strontium lead fluoride SrPbF<sub>4</sub> (#166), (0001) plane strained biaxially by +2% / PBE / volume 17.7 Å³ per atom
GaSbP<sub>2</sub> (#115) / PBEsol / volume 24.2 Å³ per atom
thorium indium telluride ThInTe (#129) / PET-OMat-S (machine-learned potential) / volume 30.1 Å³ per atom
Ti-Nb-Mo-Al compound Ti<sub>2</sub>NbMoAl<sub>12</sub> (#47), (100) plane strained biaxially by -1.5% / PET-OMAD-S (machine-learned potential) / volume 15.1 Å³ per atom
hafnium tungsten oxide HfWO<sub>5</sub> (#38) / r2SCAN / volume 14.1 Å³ per atom
Al4PAs3 (Amm2) / PBE / volume 22.8 Å³ per atom
lanthanum nickel cobalt germanide LaNiCoGe<sub>2</sub> (#119) / PET-OMat-S (machine-learned potential) / volume 17.5 Å³ per atom
layered lithium cobalt oxide / revPBE / volume 8.5 Å³ per atom [expt.: volume = 8.06 Å³/atom (diffraction)]
Ge<sub>2</sub>Si (#12) / SCAN / volume 21.8 Å³ per atom
Mn-Fe-Pt-Ni compound MnFe<sub>4</sub>Pt<sub>2</sub>Ni<sub>3</sub> (#6) / MACE-MPA-0 (machine-learned potential) / volume 12.8 Å³ per atom
polar orthorhombic ZrO<sub>2</sub> / PBE / volume 11.6 Å³ per atom [expt.: volume = 11.28 Å³/atom (diffraction)]
CdNi2P2O8 (Fddd) / PBE+U / volume 12.1 Å³ per atom